Simulation summary

BEEF-vdW run on Rh4AuMg3 (I4_1/amd) (remark: doubtful: it includes the strain energy of another functional's geometry) finished: ΔE relative to the P4/mmm configuration = -9.114 meV/atom
DFT (PBEsol) run on L12 Pt3Ag (Pm-3m) finished: mean carrier speed at the Fermi energy = 4.331 10⁵ m/s
GW (G0W0 from r²SCAN) run on Pb4CdS2Se3 (R3m), 2 GPa finished: calculated Eg (direct) = 0.775 eV
hybrid DFT (HSE06) run on In2Al3AsSb4 (R3m) (remark: doubtful: it includes the strain energy of another functional's geometry) finished: formation enthalpy = -0.29 eV atom⁻¹
sX-LDA run on Sc3SbIn2F14 (Imm2), 10 GPa finished: calculated Eg = 4.10 eV
HSE06+D3 run on Ca2Al2S5 (P-3m1) finished: calculated Eg = 2.72 eV
LDA (VWN) run on Co2Al3 (P-3m1) finished: average DOS within approximately ±0.2 eV of the Fermi level = 0.780 states/eV per atom
DFT (r2SCAN) run on MgTaCo4Ga2 (P4/mmm), under uniaxial strain of +1.5% in the [110] direction finished: length of lattice vector a = 4.182 Å, cell parameter along the c axis = 5.746 Å, mass density = 9.595 g/cm³, nearest-neighbor distance averaged over all atoms = 2.531 Å, shortest Mg–X distance (X in the first shell) = 2.547 Å, distance from Mg to its farthest first-shell neighbor = 2.547 Å
DFT-LDA run on TaPd5Si (P4/mmm) finished: calculated Eg = 0.00 eV
DFT (PBEsol) run on AgFeSnSe4 (Imma) finished: average DOS within approximately ±0.4 eV of the Fermi level = 0.634 states/eV per atom, DOS spin polarization near EF = -47.01 %, G_VRH = 23.14 GPa, VRH Young's modulus = 62.58 GPa, maximum local spin moment = 0.869 μB, Poisson's ratio from the Hill-averaged bulk and shear moduli = 0.352
MACE-MPA-0 (machine-learned potential) run on Sc3O (P6_322) finished: formation enthalpy = -1.53 eV atom⁻¹
PET-OMAD-S (machine-learned potential) run on Pt2Pb5 (R-3m) finished: formation enthalpy = -0.08 eV atom⁻¹
GW (G0W0 from HSE06) run on B-Ta2O5 (C2/c), +2% biaxial strain in the (100) plane, other dimensions held finished: calculated Eg (direct) = 5.117 eV [experiment: unstrained Ta2O5 (Amm2): band gap 4.0 eV (powder, diffuse reflectance)]
PET-OMat-S (machine-learned potential) run on PtCo3Ni (R3m), under uniaxial strain of +0.75% in the [010] direction finished: volume per atom = 12.1 A^3/atom
rev-vdW-DF2 run on C22H12N2O2S (P-1), 1 GPa finished: calculated Eg = 0.81 eV
DFT (PBEsol) run on MnRhNiZn (Pmmm) (remark: without LO-TO splitting) finished: highest Γ-point phonon frequency = 283 cm-1
TASK run on C10H4Br2N4S4 (P2_1/c), 1 GPa finished: effective mass of electrons = 1.88 m_0
PET-OMat-S (machine-learned potential) run on CaLaGaGe (Amm2), same cell size and shape as CaLaGaSi finished: G_VRH = 30.47 GPa, VRH Young's modulus = 77.20 GPa, Poisson's ratio from the Hill-averaged bulk and shear moduli = 0.267, longitudinal wave velocity of the polycrystalline aggregate = 4.334 km s⁻¹, transverse acoustic velocity vT in polycrystalline form = 2.445 km s⁻¹, Debye temperature from elastic constants = 272.7 K
hybrid DFT (HSE06) run on brookite TiO2 (Pbca), +1.5% axial strain along [100] at fixed cross-section finished: calculated Eg (direct) = 3.763 eV [experiment: unstrained TiO2 (brookite, Pbca): band gap 3.0 eV]
PET-OMat-S+D3(BJ) (machine-learned potential) run on SeO2 (P42/mbc), at 4.5 GPa finished: volume per atom = 13.3 A^3/atom [experiment: SeO2 (P42/mbc) at ambient pressure: volume 14.75 Å³/atom (286 K, diffraction)]
OFR2 run on Pd5PbAs (P4/mmm), -0.8% biaxial strain parallel to (001) (remark: doubtful) finished: average DOS within approximately ±0.2 eV of the Fermi level = 0.414 states/eV per atom
MS1 run on CsFeF6 (R-3) finished: magnetic moment per atom = 0.38 μB/atom
DFT (r2SCAN) run on Cu2HgSiSeTe3 (P1) finished: E − E(Cm order, 67% unlike pairs) = 19.85 meV/atom
DFT (r2SCAN) run on SrCu2O2 (I4_1/amd) finished: orientationally averaged effective hole mass (harmonic average) = 0.782 m_0